Computed values

formula  space group  case  lab value  functional  remark  result
SnHfSe4  P-1  P-1 order with 58% unlike pairs  -  r2SCAN+D3(BJ)  -  ρ_calc 6.430 g/cm^3; mean nearest-neighbour distance 2.670 angstrom; cell parameter a 8.545 angstrom; cell parameter along the b axis 8.606 angstrom; cell parameter along the c axis 10.06 angstrom
Mn4V2GeSi  P4/mmm  P4/mmm order with 33% unlike pairs  -  HSE06  -  near-Fermi-level density of states (DOS, window half-width ≈ 0.4 eV) 0.583 states/eV per atom
Al8Ta2W  C2/m  -3% uniaxial strain along [001]  -  r2SCAN  -  longest Al bond length in the first coordination shell 2.916 angstrom; average transverse strain 0.925 %
layered hexagonal MoMgN2  -  +1% uniaxial strain along [11-20]  -  HSE06  -  computed electronic band gap 1.16 eV
Zn2Ag3CuSr4  Cm  +1% biaxial strain in the (001) plane  -  SG4  -  near-Fermi-level density of states (DOS, window half-width ≈ 0.2 eV) 0.519 states/eV per atom
In5Rh4Fe  P4/mmm  -  -  LDA (VWN)  doubtful  total magnetic moment per atom 0.19 μ_B/atom
AlIn2N3  P3m1  +1% uniaxial strain along [0001]  -  LDA  -  CBM effective mass 0.08 m₀
sudovikovite (PtSe2)  -  +2.25% biaxial strain in the (0001) plane, other dimensions held  -  r2SCAN+D3(BJ)  -  lowest zone-center optical phonon frequency (negative if imaginary) 170.6 cm-1
Mo2Cu2O7  P-1  -  -  r2SCAN  -  speed of sound (shear waves, polycrystal) 2.031 km/s; Debye temperature (elastic) 295.9 K
SrMnNiSi2  C2  on the lattice of SrMnNiGe2  -  PBEsol  -  total magnetic moment per atom 0.25 μ_B/atom
Cs2Ge2Se5  P21/c  -  -  HISS  -  computed minimum direct energy gap 3.346 eV
PbMgNaCs  Ama2  -0.75% uniaxial strain along [001]  -  r2SCAN  -  longest Pb bond length in the first coordination shell 2.829 angstrom
Cu5AgNi2  C2/m  +2% uniaxial strain along [001]  -  r2SCAN  -  longest Cu bond length in the first coordination shell 2.672 angstrom; average transverse strain -0.630 %
VNb2Ta2C5  R3m  +0.75% biaxial strain in the (0001) plane  -  MACE-MPA-0 (machine-learned potential)  -  volume per atom 11.0 A^3/atom
CrRb3Te4  I-43m  -  -  r2SCAN  -  volume per atom 41.8 A^3/atom
Hg2Cs2Se3  C2/m  -  -  B1WC  -  computed electronic band gap 1.13 eV
InZn2Sc3  P4/mmm  -  -  PBEsol  -  cell parameter a 3.309 angstrom; cell parameter along the c axis 10.52 angstrom; ρ_calc 5.485 g/cm^3; mean nearest-neighbour distance 2.888 angstrom
Pt7Nb6  R-3m  -  -  PBEsol  without LO-TO splitting  highest optical phonon frequency at Γ 275 cm-1
Mg5Ca2Si3  P4mm  -  -  PET-MAD-S 1.6 (machine-learned potential)  -  bulk modulus 48 GPa
Ti2MnIn  P4/mmm  -  -  MS2  -  volume per atom 15.7 A^3/atom
Pb6H18F2N2Pd  C2/m  -  -  rVV10  -  enthalpy of formation 0.18 eV per atom
CoCu6  C2/m  -  -  MACE-MPA-0 (machine-learned potential)  -  volume per atom 11.9 A^3/atom
schreibersite (NiFe2P)  -  -  a = 9.04, c = 4.462 Å (rhabdite, Ni3P type, single crystal, natural meteorite crystal, X-ray diffraction)  PBE  -  cell parameter a 8.975 angstrom; cell parameter along the c axis 4.369 angstrom
Cd4SeTeS2  Amm2  -1.6% biaxial strain in the (100) plane  -  PBEsol  -  ΔE vs. the undeformed cell 3.800 meV atom⁻¹; average in-plane stress (tensile positive) -1.283 GPa
Zn2HfSiO6  R3  -  -  HISS  -  volume per atom 9.8 A^3/atom
RhIr3La2Ge4  P-4m2  at 5 GPa  -  r2SCAN  -  change in cell volume -2.926 %
SnHgPb2TeSe3  Pm  at 1.5 GPa  -  r2SCAN  -  near-Fermi-level density of states (DOS, window half-width ≈ 0.2 eV) 0.120 states/eV per atom
CdKCO3F  P-6m2  -  optical gap 5.11 eV (powder, diffuse reflectance)  HSE06@PBE  -  computed minimum direct energy gap 3.757 eV
SiF4  C2/c  -1% biaxial strain in the (001) plane  unstrained SiF4 (I-43m): volume 15.83 Å³/atom (diffraction)  vdW-DF-C09  -  volume per atom 11.6 A^3/atom
HfAgScS4  Imma  -1% uniaxial strain along [010]  -  r2SCAN  -  ΔE vs. the undeformed cell 0.471 meV atom⁻¹; uniaxial stress (tension positive) -0.654 GPa
InNi6Mn  P4/mmm  -  -  SevenNet-l3i5 (machine-learned potential)  -  lowest zone-center optical phonon frequency (negative if imaginary) 96.62 cm-1
Ag2CaSiS4  Pmn21  +1.5% biaxial strain in the (001) plane  -  HSE06  -  absorption edge at α = 10 μm⁻¹ 4.112 eV; optical reflectivity at a wavelength of 589 nm 16.13 %; refractive index n (λ = 589 nm) 2.342; extinction coefficient k at 589 nm 0.000; refractive index n (λ = 193 nm) 2.257; extinction coefficient k at 193 nm 1.297